Computed values

* PtO₂/PbI₂ bilayer: r2SCAN+rVV10 with HSE06 band edges (remark: this method failed a lab check: barrier for holes) hole barrier from the lower sheet into the upper 1.37 eV
* Im-3m Nb(110) on Fm-3m Na2O(111): r2SCAN+rVV10 with HSE06 band edges (remark: this method failed a lab check: a barrier's change between two metals on one substrate) electron barrier 2.36 eV, hole barrier 1.23 eV
* Pnma IrSi(010) on P-4m2 AlInP2(100) [zincblende (110)]: r2SCAN+rVV10 with HSE06 band edges (remark: this method failed a lab check: a barrier's change between two metals on one substrate) electron barrier 1.15 eV, hole barrier 1.04 eV
* ErAs (100)/Gd₂BiO₂ (001) junction: r2SCAN+rVV10 work of separation 1.50 J/m², shortest distance across 2.90 Å, contact potential 0.0932 eV
* Ta₂Se₃ (101̄)/monoclinic HfO₂ (101̄) junction: r2SCAN+rVV10 shortest distance across 2.12 Å, interface dipole 0.173 eV
* Co₂Al₉ (001)/Cu₂CdSnTe₄ (001): r2SCAN+rVV10 with HSE06 band edges (remark: this method failed a lab check: a barrier's change between two metals on one substrate) electron barrier 0.385 eV, hole barrier 0.128 eV
* YPtSb (110)/CdF₂ (110) junction: r2SCAN+rVV10 work of separation 1.62 J/m², shortest distance across 2.22 Å, interface dipole -0.0691 eV
* SrRuO₃ (010)/TiO₂ (112) [I4₁/amd] junction: r2SCAN+rVV10 shortest distance across 1.95 Å, interface dipole -0.742 eV
* junction between β-Ga₁.₇₅In₀.₂₅O₃ and β-Al₀.₅In₀.₂₅Ga₁.₂₅O₃ grown on β-Ga₂O₃(010): a dielectric-dependent hybrid with spin–orbit coupling (remark: this method failed a lab check: barrier for holes) hole barrier from the first layer into the second -0.123 eV
* BaZnS₂ (210) (#62): r²SCAN surface energy 0.56 J/m2
* pyrochlore scandium disilicate: r²SCAN shear modulus 165 GPa, Young's modulus 410 GPa; vs observed: Sc2Si2O7 (beta (type C), C2/m): Young's modulus = 229 GPa (ceramic, 300 K, nanoindentation)
* I4/mmm Ba4Sb2O(001) on Fm-3m Cs2SnCl6(100): r2SCAN+rVV10 work of separation 0.201 J/m², shortest distance across 3.08 Å, interface dipole 0.428 eV
* P63/mmc C(0001) on P63/m Si3N4(10-10): r2SCAN+rVV10 with HSE06 band edges (remark: this method failed a lab check: a barrier's change between two metals on one substrate) electron barrier 3.49 eV, hole barrier 2.31 eV; vs observed: the interface of C with Si3N4: valence band offset = 2.7 eV (C's edge is the higher, film, C is epitaxial graphene on 6H-SiC, XPS)
* antiperovskite Er₃AlC: r²SCAN (remark: 4f moments left out) net magnetic moment 0.00 μB/atom
* CaF₂ (111)/SiO₂ (101) [I4̄2d] junction, lattice match 2: r2SCAN+rVV10 shortest distance across 1.60 Å
* GaTe monolayer/Pt (110) interface: r2SCAN+rVV10 with HSE06 band edges (remark: this method failed a lab check: a barrier's change between two contacts, against spectra) electron barrier 0.884 eV, hole barrier 1.24 eV
* La₆CoPb₂ (#225): r²SCAN mass that the first step takes up as Mg 0.8 %
* Cmcm TaB(010) on Pm-3m Ti3AlN(100): r2SCAN+rVV10 shortest distance across 2.35 Å
* NiF₂ (110) with an AlSb (110) overlayer: r2SCAN+rVV10 with HSE06 band edges valence offset (film less substrate) 3.78 eV, conduction offset (film less substrate) -0.655 eV
* ZnF₂ (101)/FeF₂ (101) junction: r2SCAN+rVV10 work of separation 1.52 J/m², shortest distance across 2.04 Å, interface dipole 0.157 eV
* NiS (022̄1)/SiGe (110): r2SCAN+rVV10 with HSE06 band edges (remark: this method failed a lab check: a barrier's change between two metals on one substrate) electron barrier 0.854 eV, hole barrier 0.154 eV
* SiO₂ (001) [P4₁2₁2] with a MgWO₄ (110) overlayer, lattice match 2: r2SCAN+rVV10 with HSE06 band edges valence offset (film less substrate) 0.317 eV, conduction offset (film less substrate) -2.42 eV
* KDyS₂ (101̄4) with a Zn₂PN₃ (100) overlayer: r2SCAN+rVV10 with HSE06 band edges (remark: 4f levels left out) valence offset (film less substrate) 0.145 eV, conduction offset (film less substrate) 1.20 eV
* CuGaS₂ (110) with an InBr (111) overlayer: r2SCAN+rVV10 with HSE06 band edges valence offset (film less substrate) 0.476 eV, conduction offset (film less substrate) -0.402 eV
* WTeS on MoTeS: HSE06 with r2SCAN's spin-orbit shift theoretical lower sheet's gap 1.49 eV, theoretical upper sheet's gap 1.65 eV
* YAg (100)/Ti₅Al₂C₃ (0001) junction, lattice match 2: r2SCAN+rVV10 work of separation 3.18 J/m², shortest distance across 2.70 Å, contact potential -0.733 eV
* BaMg₂As₂ (101̄1)/RbO (011) junction, lattice match 2: r2SCAN+rVV10 work of separation 0.308 J/m², shortest distance across 2.00 Å, interface dipole 1.71 eV
* TiSi₂ (021) [Cmcm]/La₂Zr₂O₇ (110) junction: r2SCAN+rVV10 (remark: this method failed a lab check: work of separation) work of separation 0.867 J/m²
* Au (111)/ZnSe (111)A junction, lattice match 3: r2SCAN+rVV10 (remark: this method failed a lab check: work of separation) work of separation 1.31 J/m²
* interface between BiCa and amorphous Al₂O₃: r2SCAN with HSE06 band edges (remark: a learned potential made the glass; doubtful) hole barrier 4.89 eV
* C2/m Ca3V2O8(11-2) on I-42d CuInS2(103), fit 2: r2SCAN+rVV10 with HSE06 band edges valence offset (film less substrate) -2.91 eV, conduction offset (film less substrate) 0.903 eV
* Fm-3m Rh(100) on Fm-3m BaO(100): r2SCAN+rVV10 (remark: this method failed a lab check: work of separation) work of separation 1.36 J/m²